Calculated properties

When MnHfO4 [P2/c] (pH: 0.5) is calculated with a Pourbaix diagram (r2SCAN+U, with tabulated energies of ions and oxides), the largest driving force to decompose in water at pH 0.5 from 1.23 to 1.8 V is 0.17 eV per atom, the largest share of its atoms other than O and H that dissolve or leave as gas at pH 0.5 from 1.23 to 1.8 V is 50 % and the volume of the solids with oxygen that it turns into where it is least stable at pH 0.5 from 1.23 to 1.8 V, over its own is 0.6.